Computed values

r2SCAN+rVV10 run on HfPtSe₄ in C2/m, (100) in-plane biaxial strain of +2% finished: lattice constant b = 3.802 Å, lattice constant c = 6.328 Å, density = 7.820 g/cm³, mean distance to the nearest neighbour = 2.577 Å, shortest distance from Se to its first shell of neighbours = 2.555 Å, longest distance from Se to its first shell of neighbours = 2.684 Å
DFT (PBE) run on Y₂Cl₃ in C2/m, (001) in-plane biaxial strain of +2.4% finished: lattice constant b = 3.938 Å, density = 3.362 g/cm³, mean distance to the nearest neighbour = 2.741 Å, shortest distance from Cl to its first shell of neighbours = 2.712 Å, longest distance from Cl to its first shell of neighbours = 2.834 Å, strain normal to the (001) plane = -1.042 % [measured: Y2Cl3 (C2/m): a = 15.144, b = 3.825, c = 10.077 Å (powder, Guinier X-ray diffraction, on the paper's own axes)]
PBE+D3(BJ) run on SnO in Pmn2₁, under uniaxial strain of +0.5% in the [001] direction (remark: doubtful) finished: lattice constant b = 5.715 Å, lattice constant c = 3.887 Å, longest distance from O to its first shell of neighbours = 2.168 Å
DFT (PBEsol) run on Li₂CoCl₄ in Cmmm (remark: doubtful) finished: lattice constant b = 10.04 Å, lattice constant c = 3.561 Å, shortest distance from Li to its first shell of neighbours = 2.515 Å, longest distance from Li to its first shell of neighbours = 2.526 Å [measured: a = 7.139, b = 10.19, c = 3.594 Å (low temperature orthorhombic, 3.5 K, neutron powder diffraction, on the paper's own axes)]
DFT (PBE) run on VNb2TaO8 in P2/m (remark: doubtful) finished: lattice constant b = 2.997 Å, shortest distance from Nb to its first shell of neighbours = 1.896 Å, longest distance from Nb to its first shell of neighbours = 2.223 Å
rev-vdW-DF2 run on CuO₂ in Cmcm, 20 GPa finished: lattice constant b = 9.069 Å, density = 6.355 g/cm³
r2SCAN+D3(BJ) run on AgNO₂ in Imm2 (remark: doubtful) finished: lattice constant b = 6.324 Å [measured: a = 3.528, b = 6.172, c = 5.181 Å (diffraction, on the paper's own axes)]
DFT-LDA run on Pb₃SnTi₂O₉ in Cm, under uniaxial strain of -1% in the [010] direction finished: lattice constant b = 5.499 Å